Formula  Symmetry  Case  Method  Remark  E_form [eV/atom]  expt.
monoclinic Mg₂Cd₂Te₃Se  C2  -  PBEsol  -  -0.67  -
trigonal Zr₃TaW₈  P3m1  -  PET-OMat-S (machine-learned potential)  -  -0.07  -
cubic Ni₃PdCu₂Sn₂  Pn-3m  -  MACE-MPA-0 (machine-learned potential)  -  -0.18  -
orthorhombic Ba₂InGaO₅  Ima2  -  rMS-RPBEl  doubtful: it includes the strain energy of another functional's geometry  -2.08  -
monoclinic Mg₂Au₂Ag₃  C2/m  -  MS0  doubtful: it includes the strain energy of another functional's geometry  -0.36  -
monoclinic Y₄SnSbS₂  P2/m  -  LDA  -  -1.66  -
triclinic Ta₂AgF₁₂  P-1  freestanding sheet, 1 layer  PET-MAD-S 1.6 (machine-learned potential)  doubtful: it includes the strain energy of another functional's geometry  -3.03  -
YCoSb2  P4/nmm  -  MACE-MPA-0 (machine-learned potential)  -  -0.60  -
triclinic In₂AlGaSe₄  P1  -  PET-OMat-S (machine-learned potential)  -  -0.59  -
monoclinic CaMg₃B₁₆  Pm  -  r2SCAN  -  -0.21  -
FeIrCo4  Pmmm  -  PBEsol  not the ground state  0.06  -
Mg3HgTe2Se2  Cmm2  -  PBEsol  -  -0.79  -
rhombohedral GaSb (gallium(III) antimonide)  R-3m  -  PBEsol+D3(BJ)  doubtful: it includes the strain energy of another functional's geometry  0.02  GaSb (F-43m): formation enthalpy -41.9 kJ/mol
orthorhombic TaCu₂Co₃Al₃  Amm2  -  PBEsol  -  -0.21  -
monoclinic NiAu₂Sn₄  C2/m  -  GAM  doubtful: it includes the strain energy of another functional's geometry  0.05  -
HBiSe2O6  Cmc21  sheet, 1 layer  r²SCAN+D3(BJ)  -  -0.96  -
tetragonal Li₂MgTiO₄  I-4m2  -  WC  doubtful: it includes the strain energy of another functional's geometry  -2.80  -
trigonal Ga₄NP₂Sb  P3m1  -  r²SCAN+D3(BJ)-ATM  -  -0.17  -
hexagonal Au₃Cu₃Ga  P6₃/m  -  PBEsol  -  -0.09  -
hexagonal Ti₆SiC₂  P-6  -  WC  doubtful: it includes the strain energy of another functional's geometry  -0.55  -
tetragonal NbNiAl₂  I-4m2  -  PET-OMat-S (machine-learned potential)  -  -0.28  -
tetragonal Cd₄ZnTe₅  I-4  -  GAM  doubtful: it includes the strain energy of another functional's geometry  -0.35  -
Sr2Pd2Ga  Immm  -  MACE-MPA-0 (machine-learned potential)  -  -0.67  -
monoclinic Au₃Ag₂In  P2/m  -  optB88-vdW  doubtful: it includes the strain energy of another functional's geometry  -0.07  -
monoclinic Mg₄Zn₂Cd₂TeSSe₆  Cm  -  r2SCAN  -  -1.08  -
rhombohedral SrNiCu₂  R-3m  -  WC  -  0.01  -
monoclinic TaPtSe₃Te  Cm  -  optB88-vdW  doubtful: it includes the strain energy of another functional's geometry  -0.44  -
tetragonal Ca₃Ag₂  P4/mbm  -  PBEsol  -  -0.27  -
monoclinic In₄PAs₃  Cm  -  rMS-RPBEl  doubtful: it includes the strain energy of another functional's geometry  -0.22  -
tetragonal Sn₄BiTe₅  I4/m  -  PBEsol  -  -0.23  -
monoclinic Sr₄SeSI₄  C2/m  -  rev-vdW-DF2  -  -2.09  -
orthorhombic Sr₄Al₃Ga₃  Amm2  -  r²SCAN+SOC  -  -0.41  -